Computed values

HfTiS4 (space group C2/m), sheet, 4 layers by rVV10 → cleavage energy Ecl 0.42 J/m²
Al3Ge2Sc3Zn (space group P-62m, #189) by PBEsol → bulk modulus B 95 GPa
TiTa2NbMo4 (space group R-3m), (11-20) surface, 4.5 Å film by HSE12 → theoretical band gap 0.00 eV
Nb5Si3 (space group P63/mcm), Rh substituting for Nb (8-fold site), 1 in 20 by r2SCAN+SOC → ΔE_sub 0.44 eV
ClF6K (space group R-3, #148) by PBEsol → lowest optical phonon frequency at Γ (imaginary shown as negative) 50.92 cm^-1, orientationally averaged electronic relative permittivity εr,∞ 2.502, n∞ (orientational average) 1.582, ne − no 0.039
Al2Ba3Sn2(100) (space group Immm, #71), 6.9-Å-thick slab by r²SCAN → theoretical band gap 0.00 eV
Cu4FeGa3S8 (space group C2, #5) by r²SCAN → mean bond length at the Ga site for 4-fold coordination 2.292 Å, mean bond length at the Fe site for 4-fold coordination 2.287 Å
NTi2Zn(001) (space group Cmcm, #63), 8.3-Å-thick slab by LDA → mean density of states in a window of roughly ±0.2 eV centred on EF 0.726 states/eV per atom
Föppl-structure lithium peroxide, Bi_Li (site 2 of 2), site fraction 1/16 by r²SCAN (remark: doubtful: the moment doesn't fit the electron count, so bands are partly filled on this k-mesh) → theoretical largest energy gap near the Fermi level 1.412 eV, theoretical electronic gap between occupied and empty levels 0.000 eV; vs experiment: undoped LiO (P63/mmc): optical gap = 3.0 eV (powder, 295 K, UV/Vis diffuse reflectance)
La8Si7Ge (space group Cm) by HSE03 → cell volume per atom 25.8 Å³/atom
Zr2S3 (space group P-31c) by revTPSS → mean density of states in a window of roughly ±0.4 eV centred on EF 0.444 states/eV per atom
TaV2N (space group C2/m) by r²SCAN → minimum interatomic distance 1.953 Å
ClLaO2Pb(010) (space group P21/m, #11), 8.2-Å-thick slab by WC → EA 2.06 eV
Lu2MgO6Ti (space group P21/c, #14), Fe_Ti, site fraction 1/4 by HSE06 → ΔE_sub 6.18 eV
TiMoCoAl (space group F-43m), Nb substituting for Ti, 12.5% Nb by LDA → mean density of states in a window of roughly ±0.4 eV centred on EF 1.449 states/eV per atom, spin polarisation near the Fermi level 1.43 %, total spin magnetic moment of the cell 10.31 Bohr magnetons, largest local spin magnetic moment μ_spin 0.672 Bohr magnetons
InN6Sc2Y3(010) (space group Cmmm, #65), 7.1-Å-thick slab by LDA → ionization potential 3.39 eV